DFT results

PET-OMat-S (machine-learned potential) run on Ti2Fe4SnC (space group P4/mmm) finished: cell volume per atom = 11.9 Å3/atom
PBE+D3(BJ) run on Mg3PSb (space group Cmme) finished: cell volume per atom = 23.7 Å3/atom
PBE+D3(BJ) run on VSnS2Se2 (space group Pm) finished: cell volume per atom = 21.3 Å3/atom
GFN1-xTB (tight binding) run on Pb6Zn2Se3Te5 (space group Amm2) finished: cell volume per atom = 27.4 Å3/atom
r²SCAN run on PbSn4Se5 (space group I4/mmm) finished: cell volume per atom = 27.7 Å3/atom
WC run on bcc vanadium metal finished: cell volume per atom = 13.0 Å3/atom; vs measured: volume = 13.85 Å³/atom (diffraction)
MACE-MPA-0 (machine-learned potential) run on In2AlBO6 (space group R32) finished: cell volume per atom = 11.7 Å3/atom
r²SCAN run on Sc6In2CN (space group Fm-3m) finished: cell volume per atom = 18.2 Å3/atom
PBE+D3(BJ) run on In2SeS (space group R3m) finished: cell volume per atom = 27.7 Å3/atom
PET-OMat-S (machine-learned potential) run on Pd4SeS7 (space group R3) finished: cell volume per atom = 18.0 Å3/atom
MACE-MPA-0 (machine-learned potential) run on WP2 (tungsten diphosphide) (space group C2/m) finished: cell volume per atom = 14.9 Å3/atom; vs measured: volume = 14.60 Å³/atom (diffraction)
PBEsol run on LiSr2Ge3 (space group Pnnm) finished: cell volume per atom = 24.6 Å3/atom
MACE-MPA-0 (machine-learned potential) run on FeNbO4 (iron orthoniobate) (space group Cmmm) (remark: not the ground state) finished: cell volume per atom = 11.5 Å3/atom; vs measured: FeNbO4 (P2/c): volume = 10.82 Å³/atom (diffraction)
PET-OMat-S+D3(BJ) (machine-learned potential) run on AlIn3N4 (space group P-43m) finished: cell volume per atom = 14.2 Å3/atom
MACE-MPA-0 (machine-learned potential) run on Si3Ge5 (space group P-43m) finished: cell volume per atom = 22.0 Å3/atom
SevenNet-0 (machine-learned potential) run on CaMnO3 (calcium manganate) (space group Pnma) (remark: not the ground state) finished: cell volume per atom = 10.9 Å3/atom
PET-MAD-S 1.6 (machine-learned potential) run on CdZrN2 (space group R-3m) finished: cell volume per atom = 12.8 Å3/atom
rVV10 run on graphite (carbon) (space group P63/mmc) (remark: doubtful: the k-mesh, or the interpolation on it, may be too coarse) finished: cell volume per atom = 8.9 Å3/atom; vs measured: volume = 8.82 Å³/atom (diffraction)
PET-OMAD-S+D3(BJ) (machine-learned potential) run on Y2Al3In3N8 (space group R-3m) finished: cell volume per atom = 11.1 Å3/atom
r²SCAN run on Hf3Nb5C8 (space group Amm2) finished: cell volume per atom = 11.7 Å3/atom
PET-MAD-S 1.6 (machine-learned potential) run on CuZn (space group R-3m) finished: cell volume per atom = 12.4 Å3/atom; vs measured: CuZn (Pm-3m): volume = 12.77 Å³/atom (diffraction)
MACE-MPA-0+D3(BJ) (machine-learned potential) run on AlTaO4 (aluminium tantalate) (space group C2/m) finished: cell volume per atom = 12.0 Å3/atom; vs measured: volume = 11.73 Å³/atom (diffraction)
PBEsol run on Al2Ga2P3As (space group Amm2) finished: cell volume per atom = 20.9 Å3/atom
PBE run on MnP-type palladium monosilicide (space group Pnma) finished: cell volume per atom = 15.2 Å3/atom; vs measured: volume = 14.51 Å³/atom (diffraction)